First-principles data

crystal  symmetry  system  lab value  theory  remark  result
AlBe  P-6m2  at 4 GPa  -  LDA  -  cell volume per atom 11.9 Å³ per atom
Cu4In3Sn  Pmm2  +1.2% uniaxial strain along [001]  -  r2SCAN  doubtful  E<sub>strained</sub> − E<sub>unstrained</sub> 0.764 meV/atom
rock-salt AgCl  Fm-3m  +1% biaxial strain in the (001) plane  unstrained AgCl (Fm-3m): smallest direct gap = 5.1 eV (roughly, at an unstated temperature, from the absorption edge)  PBE  -  calculated lowest direct band-gap energy E<sub>dir</sub> 2.888 eV
AlInO<sub>4</sub>Zn  R3m  +2% biaxial strain in the (0001) plane, other dimensions held  -  LDA  -  conduction-band effective mass 0.23 m0
CoGe<sub>3</sub>Pd<sub>2</sub>Ti<sub>3</sub>  Amm2  -  -  PBE  -  density of states within about 0.2 eV of the Fermi energy 0.780 states/eV per atom
O<sub>5</sub>WZr  I4mm  -  -  TPSS  -  calculated E<sub>g</sub> 1.49 eV
O<sub>2</sub>PbSn  Cmc2<sub>1</sub>  -  -  GW (G0W0@PBE)  -  calculated E<sub>g</sub> 1.67 eV
PdPtTe<sub>2</sub>  P-3m1  -  -  PBE  -  density of states within about 0.2 eV of the Fermi energy 0.533 states/eV per atom
CaMg2N2  P-3m1  -  -  SevenNet-l3i5+D3(BJ) (machine-learned potential)  -  second-order elastic constant C<sub>44</sub> 84.36 GPa; polycrystalline Poisson's ratio ν (Hill average) 0.230; polycrystalline longitudinal sound velocity 8.474 km/s; isotropic aggregate V<sub>S</sub> 5.021 km/s; Θ<sub>D</sub> (elastic) 705.1 K
H4NF  P63mc  +4.5% shear strain between [1-100] and [0001]  -  PBE  -  average nearest-neighbor distance ⟨d<sub>NN</sub>⟩ 1.152 Å; shortest bond length from F to its first coordination sphere 1.655 Å; longest center-to-vertex distance in the F coordination polyhedron 1.679 Å
AlBP<sub>2</sub>  P-3m1  on the lattice of AlBAs2  -  LDA  -  density of states within about 0.2 eV of the Fermi energy 0.343 states/eV per atom
Hf2TiN3  Immm  -0.8% biaxial strain in the (001) plane  -  PBE  -  density of states within about 0.2 eV of the Fermi energy 0.383 states/eV per atom; E<sub>strained</sub> − E<sub>unstrained</sub> 2.466 meV/atom; average in-plane normal stress (+ tensile, − compressive) -4.319 GPa
CGeO<sub>4</sub>  C2  -  -  PBE  -  calculated E<sub>g</sub> 3.87 eV
CdPbTe<sub>2</sub>  R-3m  -  -  PBEsol  -  Voigt–Reuss–Hill shear modulus 20.07 GPa; modulus of elasticity (Hill average) 53.09 GPa; second-order elastic constant C<sub>11</sub> 75.48 GPa; second-order elastic constant C<sub>12</sub> 35.29 GPa; second-order elastic constant C<sub>13</sub> 39.82 GPa; second-order elastic constant C<sub>33</sub> 68.86 GPa
tausonite (strontium titanium oxide)  -  +0.75% biaxial strain in the (111) plane  unstrained SrTiO3 (Pm-3m): density = 5.1 g/cm³ (synthetic, specific gravity); unstrained SrTiO3 (cubic perovskite, Pm-3m): a = 3.9 Å (ceramic, 298 K, powder XRD)  PBEsol  -  a-axis lattice constant 3.909 Å; ρ 5.100 g/cm³; average nearest-neighbor distance ⟨d<sub>NN</sub>⟩ 2.114 Å; shortest bond length from Sr to its first coordination sphere 2.753 Å; longest center-to-vertex distance in the Sr coordination polyhedron 2.775 Å; ε<sub>⊥</sub> (normal to the (111) plane) -0.474 %
LaLuNi<sub>2</sub>O<sub>6</sub>  Imm2  spins ferromagnetic  -  PBEsol  -  net spin moment 0.06 μB/atom
Ba3SnTi2O9  P4/mmm  at 4 GPa  -  PBE  -  a-axis lattice constant 4.045 Å; length of lattice vector c 12.09 Å; ρ 6.469 g/cm³; average nearest-neighbor distance ⟨d<sub>NN</sub>⟩ 2.162 Å; shortest bond length from Ba to its first coordination sphere 2.823 Å; longest center-to-vertex distance in the Ba coordination polyhedron 2.916 Å
tin(II) selenide  -  ultrathin sheet  -  r2SCAN  doubtful: it relaxed to a cell whose proportions differ from the given one's by over 8%  VBM depth below vacuum 4.73 eV
La<sub>2</sub>NiO<sub>6</sub>Si  P4/mmm  -  -  r2SCAN  not the ground state; doubtful  cell volume per atom 11.1 Å³ per atom
As<sub>3</sub>GaSb<sub>2</sub>  P3m1  -  -  WC  -  density of states within about 0.4 eV of the Fermi energy 0.297 states/eV per atom
Pb3ZrTi2O9  Cmmm  at 4 GPa  -  r2SCAN  -  a-axis lattice constant 5.633 Å; cell parameter along the b axis 16.88 Å; length of lattice vector c 4.005 Å; ρ 8.307 g/cm³; average nearest-neighbor distance ⟨d<sub>NN</sub>⟩ 2.082 Å; shortest bond length from O to its first coordination sphere 1.895 Å
zinc silicon nitride  R3m  -  -  HSE06@PBE  -  calculated E<sub>g</sub> 2.06 eV
MnPb  Pm-3m  -  -  LDA  -  density of states within about 0.2 eV of the Fermi energy 1.357 states/eV per atom; spin polarisation near the Fermi level -66.62 %; maximum local spin moment 3.595 μB
CuPt-ordered Ga2PAs  R3m  -  -  GFN1-xTB (tight binding)  -  bulk modulus B 63 GPa